Calculated properties

Within DFT (PBEsol), Sr3FeO in Pm-3m is found to have a magnetic moment of 0.47 μB per atom.

Within optB88-vdW, MnRh<sub>2</sub>Al<sub>3</sub> in P4/mmm (ε<sub>biax</sub> = -1.5% in the (001) plane) is found to have a magnetic moment of 0.38 μB per atom.

Within r2SCAN meta-GGA, Mn<sub>3</sub>Ag<sub>3</sub>O<sub>4</sub> in R-3m (remark: not the ground state) is found to have a magnetic moment of 1.40 μB per atom.

Within HSE06 hybrid DFT, Sr2RuZnO6 in C2/m is found to have a magnetic moment of 0.20 μB per atom.

Within PBEsol+SOC, Fe<sub>2</sub>CoPd<sub>2</sub>Ni in P4mm is found to have a magnetic moment of 1.49 μB per atom.

Within BEEF-vdW, HfZr<sub>2</sub>VN<sub>4</sub> in Pmmm (with the lattice vectors of HfZr<sub>2</sub>TiN<sub>4</sub>) is found to have a magnetic moment of 0.00 μB per atom.

Within HISS, D022 VPd<sub>3</sub> (ε<sub>biax</sub> = -1% in the (001) plane) is found to have a magnetic moment of 0.68 μB per atom.

ErSBr in Pmmn was studied in r2SCAN+D3(BJ), where its magnetic moment equals 1.00 μB per atom.

Within optB88-vdW, Co2FeAl in Fm-3m (-1.5% uniaxial strain along [111]) is found to have a magnetic moment of 1.23 μB per atom. In experiments on unstrained Co2FeAl (Fm-3m), the saturation moment per atom is 1.32 μB (low temperature compared to Tc, SQUID magnetometry).

Ni<sub>2</sub>Cl<sub>5</sub>F<sub>3</sub> in Cm (with the lattice vectors of Pd<sub>2</sub>Cl<sub>5</sub>F<sub>3</sub>) was studied in HSE06 hybrid DFT, where its magnetic moment equals 0.20 μB per atom.

CoPt<sub>2</sub>Ni in P2/m (+2.4% (001) biaxial strain, out-of-plane dimension fixed) was studied in WC, where its magnetic moment equals 0.82 μB per atom.

ilmenite nickel titanium oxide in R-3 (-1% [0001] uniaxial strain) was studied in PBEsol+U (remark: not the ground state), where its magnetic moment equals 0.40 μB per atom. Measurements on unstrained NiTiO3 (R-3) find a saturation moment per atom of 0.446 μB (in a saturating field, 1.5 K, pulsed-field magnetisation).

Na<sub>2</sub>MnSnI<sub>6</sub> in R3 was studied in DFT-LDA, where its magnetic moment equals 0.50 μB per atom.

Within DFT-LDA, ZrVBr<sub>6</sub> in P-31m (P = 3 GPa) is found to have a magnetic moment of 0.00 μB per atom.

Within PBEsol+U, EuAg<sub>2</sub>Zn<sub>2</sub> in I4/mmm (with the lattice vectors of CaAg<sub>2</sub>Zn<sub>2</sub>) is found to have a magnetic moment of 1.45 μB per atom.

FePtCu2 in P4mm (on the lattice of FeNiCu2) was studied in TM, where its magnetic moment equals 0.69 μB per atom.

Within WC, Fe<sub>3</sub>Ir<sub>4</sub>Ga in P4/mmm is found to have a magnetic moment of 1.48 μB per atom.

SrCo<sub>3</sub>Ga<sub>2</sub> in P6/mmm was studied in r2SCAN meta-GGA (remark: doubtful), where its magnetic moment equals 0.60 μB per atom.

PtNi2Zn in I-4m2 was studied in DFT (PBEsol), where its magnetic moment equals 0.26 μB per atom.

FeIn in P6/mmm was studied in r2SCAN meta-GGA, where its magnetic moment equals 1.20 μB per atom.

Within HSE06 hybrid DFT, InMnGaF<sub>6</sub> in P312 (ε<sub>biax</sub> = +1.5% in the (0001) plane) is found to have a magnetic moment of 0.56 μB per atom.

Within optB86b-vdW, PdMn<sub>3</sub>B<sub>2</sub> in Fmm2 is found to have a magnetic moment of 1.05 μB per atom.

MoCu2Al in P63/mmc was studied in r2SCAN-L, where its magnetic moment equals 0.27 μB per atom.

Within HISS, Pb<sub>2</sub>Fe<sub>2</sub>OS<sub>2</sub>F<sub>2</sub> in I4/mmm (P = 6 GPa) is found to have a magnetic moment of 0.89 μB per atom.